FeLi2O4Si in P21 by r²SCAN+U => net magnetic moment 0.00 μB/atom
BiBr2Sb in C2/m by HSEsol => theoretical band gap 1.05 eV
BiI4SnSr in R-3m by r²SCAN+rVV10 => net magnetic moment 0.00 μB/atom
GdPdPb in P-62m by DFT (r2SCAN) => largest atomic moment 7.11 μB, magnetisation 0.00 T, size of the spin polarisation at Fermi level 0.0 %, lead of parallel spins over the best other order 0.0 meV per magnetic atom
Ni6RhV in Cmmm by DFT (r2SCAN) => volume 11.2 Å³/atom
AlB2-type TaB2 in P6/mmm, compare: elements by DFT (PBE) => volume in PBE 9.22 Å³ per atom, formation energy in PBE -0.653 eV per atom; vs observed: volume = 8.93 Å³/atom (diffraction), formation enthalpy = -0.7227 eV/atom (hexagonal, 298 K)
YNiIr4 in P6/mmm by DFT (r2SCAN) => volume 16.4 Å³/atom
cubic BaO3Zr in Pm-3m by r²SCAN+rVV10 => net magnetic moment 0.00 μB/atom
CsF7KU in Pmmn by the learned potential PET-OMATPES, at its own relaxed structure and not DFT's => volume, as a learned potential alone relaxes it 19.96 Å³ per atom, formation energy, as a learned potential alone relaxes it -3.601 eV per atom, energy above rivals, as a learned potential alone relaxes it 27 meV per atom
CrKNaO4 in P3m1 by DFT (r2SCAN) => net magnetic moment 0.00 μB/atom
Cl2Cr4Cu2Se5Te in P21 by DFT (r2SCAN) => density 5.27 g/cm³, energy above competing phases 35 meV/atom, cohesive energy 3.58 eV/atom
Cl2H7O5P3 in P1 by r²SCAN+D4 => density 1.75 g/cm³, energy above competing phases 86 meV/atom
rhodochrosite (CMnO3) by PBEsol+U+V => d share of the valence-band top by PBEsol+U+V 16 %, mean U by linear response 6.76 eV, mean V to the ligands by linear response 0.93 eV
Tl3Ni2MnCl9 in R3m by r²SCAN+U+rVV10 => density 5.15 g/cm³, energy above competing phases 10 meV/atom
Cu3MnO5 in C2221 by DFT (r2SCAN) => largest atomic moment 2.92 μB, magnetisation 0.00 T, size of the spin polarisation at Fermi level 100 %, lead of parallel spins over the best other order -34 meV per magnetic atom
Lu2NCl2 in P-3m1 by r²SCAN+rVV10 => net magnetic moment 0.00 μB/atom
Al2BrClO2 in Pmm2 by r²SCAN+rVV10 => formation energy -2.53 eV/atom
Gd10Mg4Zn5 in I4/m by DFT (r2SCAN) => largest atomic moment 7.38 μB, magnetisation 1.88 T, size of the spin polarisation at Fermi level 3 %, lead of parallel spins over the best other order 1 meV per magnetic atom
CaCoGaSi in Cmcm by DFT (r2SCAN) => density 4.76 g/cm³, energy above competing phases 66 meV/atom, cohesive energy 4.08 eV/atom, states at Fermi level 0.40 per eV per atom
B4TiY in P6/mmm by derived from the RPA on formation and cohesion (on PBEsol's orbitals) => heat of formation per weight by the RPA 2.663 kJ/g
BrNdTe in Pmmn by DFT (PBE) => density 4.63 g/cm³
FeNiO3 in R3 by DFT (r2SCAN) => density 5.75 g/cm³, energy above competing phases 21 meV/atom, cohesive energy 4.93 eV/atom
KNaPbBr4 in Imma by DFT (r2SCAN) => formation energy -1.50 eV/atom
F6LuPbRb in P-6 by DFT (r2SCAN) => density 7.40 g/cm³, cohesive energy 4.92 eV/atom
LiEuBi in Pnma by r²SCAN+rVV10 => density 7.52 g/cm³, energy above competing phases -87 meV/atom, cohesive energy 3.16 eV/atom
orthorhombic FeLuO3, gap: HSE06, wavelength: 589, thickness: 500 by r²SCAN+U => theoretical Kane energy of the transition across the least direct gap 0.46 eV
AlLu2Re2 in Cmmm by DFT (r2SCAN) => density 12.48 g/cm³, cohesive energy 5.49 eV/atom, states at Fermi level 0.73 per eV per atom
GaH2Rb in Cmcm by DFT (r2SCAN) => net magnetic moment 0.00 μB/atom
GaNV3 in I4mm by DFT (r2SCAN) => theoretical band gap 0.00 eV
Cu6S8TaV in F-43m by DFT (r2SCAN) => density 4.49 g/cm³, energy above competing phases -1 meV/atom, cohesive energy 4.45 eV/atom
Ga5P3Se3 in I212121 by hybrid DFT (HSE06) => volume 22.5 Å³/atom
CoGd6Si3 in Immm by DFT (r2SCAN) => theoretical band gap 0.00 eV